Computed values

| crystal | space group | system | method | remark | result | experiment |
|---|---|---|---|---|---|---|
| Zn3Cd3SeTe5 | P3m1 | uniaxially strained by +3% along [0001], zero transverse strain | r²SCAN | - | lowest Γ-point phonon frequency excluding acoustic modes (imaginary reported as negative) 21.57 cm^-1 | - |
| Hf3CO2 | Immm | - | GGA-PBEsol | - | formation energy from the elements -2.0 eV/atom | - |
| AgAlSnS4 | I-4 | on the lattice of AgAlSnSe4 | DSH | - | calculated lowest direct band-gap energy E_dir 3.251 eV | - |
| Sn5GeSi4C2 | Cm | (001) biaxial strain, ε = +2% | HSE | - | average volume per atom 22 A^3/atom | - |
| Ni2YSi2 | I4/mmm | - | r²SCAN | - | crystallographic density D_x 5.892 g/cm³; avg. NN distance r_NN 2.439 Å; length of lattice vector a 3.949 Å; lattice parameter c 9.488 Å; mean distance d_avg of the 4 nearest atoms from the Ni site 2.287 Å | a = 3.959, c = 9.55 Å (diffraction) |
| sphalerite ZnSe | - | uniaxially strained by +4.5% along [110], zero transverse strain | HSEsol | - | calculated energy band gap 2.0 eV | unstrained ZnSe (F-43m): band gap 2.8 eV (bulk) |
| In3Hg3As2PSe3 | Cm | (010) biaxial strain, ε = +1.5% | r²SCAN | - | length of lattice vector a 7.567 Å; b 12.75 Å; lattice parameter c 7.629 Å; crystallographic density D_x 6.522 g/cm³; avg. NN distance r_NN 2.587 Å; distance from phosphorus to the closest atom in its first coordination shell 2.500 Å | - |
| AuBiOTe | Cmme | at 3 GPa | PBEsol+D3(BJ) | - | calculated energy band gap 0.0 eV | - |
| LaLi3Sb2 | P-3m1 | - | LC-ωPBE | - | calculated lowest direct band-gap energy E_dir 5.112 eV | - |
| AgBC4N4 | P-43m | uniaxial [111] strain of +2.25% | DFT-LDA | - | average high-frequency dielectric constant 2.526; directionally averaged long-wavelength refractive index 1.589; birefringence Δn (n_e − n_o) 0.021 | - |
| ZnSnF6 | R-3 | - | GGA-PBEsol | - | ε(0) 6 | - |
| InAuLaGe2 | I-4m2 | - | GGA-PBEsol | - | product of resistivity and electron mean free path in the ab plane 22.20 10⁻¹⁶ Ω m²; (ρλ)_c 13.13 10⁻¹⁶ Ω m²; ν_H 0.405 | - |
| SnCaN2 | I-42d | - | B1WC | - | calculated energy band gap 2.4 eV | SnCaN2 (R-3m): band gap 2.3 eV (UV-vis diffuse reflectance) |
| Zr4HfS3Se7 | P3m1 | uniaxial [11-20] strain of +2% | rVV10 | - | average volume per atom 25 A^3/atom | - |
| Ni6Co2FeMn | Pm | - | r²SCAN | - | average volume per atom 11 A^3/atom | - |
| ordered TiSi0.5Ge1.5 | Amm2 | - | DFT-LDA | - | calculated energy band gap 0.0 eV | - |
| ordered ZnSe0.5Te0.5 | P-4m2 | uniaxial [001] strain of +0.5% | r²SCAN | - | energy relative to the unstrained structure 0.104 meV/atom; tension-positive uniaxial stress 0.233 GPa | - |
| VCrIr3Mn3 | P-6m2 | +2% uniaxial strain along [11-20], other dimensions held | GGA-PBEsol | doubtful: the cells may be in different spin or electronic states, so their differences needn't come from the stated change | lowest Γ-point phonon frequency excluding acoustic modes (imaginary reported as negative) 93.21 cm^-1 | - |
| Hf2Ti2Ru | R-3m | - | WC | - | average volume per atom 18 A^3/atom | - |
| Zn2HfO4 | Imma | - | GGA-PBEsol | - | formation energy from the elements -2.3 eV/atom | - |
| Al2W2S7O | Imm2 | - | PET-OMAD-S (machine-learned potential) | doubtful: the cell and its end members may not have kept one structure | enthalpy of mixing ΔH_mix from the Cmmm end members WAlO4 and WAlS4 45.42 meV/atom | - |
| rutile PbO2 | - | - | GGA-PBEsol | without LO-TO splitting | top zone-centre optical mode 624 cm^-1 | highest zone-centre phonon 653 cm⁻¹ (Raman) |
| CdCa2O3 | Immm | - | HSE | - | calculated lowest direct band-gap energy E_dir 4.056 eV | - |
| Cu2GeTe3 | Imm2 | uniaxial [001] strain of -1.5% | HISS | - | calculated energy band gap 0.0 eV | - |